First-principles data

ordered Sn0.75Ge0.25O (Cm)
functional: DFT-PBE
remark: doubtful: it includes the strain energy of another functional's geometry
formation energy: -1.02 eV/atom

Co1 Fe1 Mn1 Ni1 (Pmmm)
functional: SevenNet-l3i5 (machine-learned potential)
remark: doubtful: it relaxed to a cell whose proportions differ from the given one's by over 8%
formation energy: -0.03 eV/atom

C1 N4 Ti4 V1 (Immm)
functional: rSCAN
remark: doubtful: it includes the strain energy of another functional's geometry
formation energy: -1.68 eV/atom

Cl6 Cs1 Rb1 Sn2 (P4/mmm)
functional: DFT-PBE
remark: doubtful: it includes the strain energy of another functional's geometry
formation energy: -1.47 eV/atom

Co3 Fe2 Mn1 Ni2 (Pmmm)
functional: DFT (LDA)
remark: doubtful: it includes the strain energy of another functional's geometry
formation energy: 0.07 eV/atom

Ba2 Nb1 O6 Sn1 (P4/mmm)
functional: DFT-PBE
formation energy: -2.53 eV/atom

Mo4 Se3 (R-3m)
functional: optB88-vdW
remark: doubtful: it includes the strain energy of another functional's geometry
formation energy: 0.10 eV/atom

Ag3 Al1 Sn1 Zn3 (Pm)
functional: DFT (r2SCAN)
remark: doubtful: it includes the strain energy of another functional's geometry
formation energy: 0.09 eV/atom

Ag1 Mg1 (R-3m)
functional: DFT-PBEsol
formation energy: -0.12 eV/atom
experiment: Ag1 Mg1 (Pm-3m): formation enthalpy = -36.9 kJ/mol (273 K, tin solution calorimetry)

As3 C2 Zr5 (R-3m)
functional: LAK
remark: doubtful: it includes the strain energy of another functional's geometry
formation energy: -0.94 eV/atom

N6 Sc5 Y1 (C2/m)
functional: DFT-PBEsol
formation energy: -2.02 eV/atom

BeSO4 (I-4)
functional: DFT (r2SCAN)
formation energy: -1.99 eV/atom
experiment: formation enthalpy = -288.05 kcal/mol (α, 298 K)

O6 Pb1 Sn1 Zr2 (P4/mmm)
functional: DFT (LDA)
formation energy: -2.80 eV/atom

C1 Ir1 (Pnma)
functional: PET-OMAD-S (machine-learned potential)
remark: doubtful: it relaxed to a cell whose proportions differ from the given one's by over 8%
formation energy: 0.82 eV/atom

N2 Ta1 V1 (P-6m2)
functional: MS2
remark: doubtful: it includes the strain energy of another functional's geometry
formation energy: -1.15 eV/atom

Cl3 Cs2 I3 Pb2 (Pmmm)
functional: PET-OMAD-S+D3(BJ) (machine-learned potential)
formation energy: -1.41 eV/atom

Br1 Lu1 S1 (Pmmn)
functional: DFT-PBE
remark: doubtful: it includes the strain energy of another functional's geometry
formation energy: -2.09 eV/atom

Ge2BiIn3S8 (C222)
functional: DFT-PBE
formation energy: -0.29 eV/atom

BaNi2GeAs (C2/m), C2/m order with 56% unlike pairs
functional: LAK
remark: doubtful: it includes the strain energy of another functional's geometry
formation energy: -0.48 eV/atom

Hf1 O6 Sr1 Ti2 (R32)
functional: DFT (LDA)
remark: doubtful: it includes the strain energy of another functional's geometry
formation energy: -3.30 eV/atom

ZnPbSSe (R3m)
functional: DFT-PBE
formation energy: -0.48 eV/atom

C1 Ge1 Sn2 Ti4 (Pm)
functional: DFT-PBEsol
formation energy: -0.11 eV/atom

Ru5Ni (P-3m1)
functional: DFT (r2SCAN)
formation energy: 0.06 eV/atom

S2 Se2 Sn1 Ti1, 2D slab
functional: PET-MAD-S 1.6 (machine-learned potential)
formation energy: -0.89 eV/atom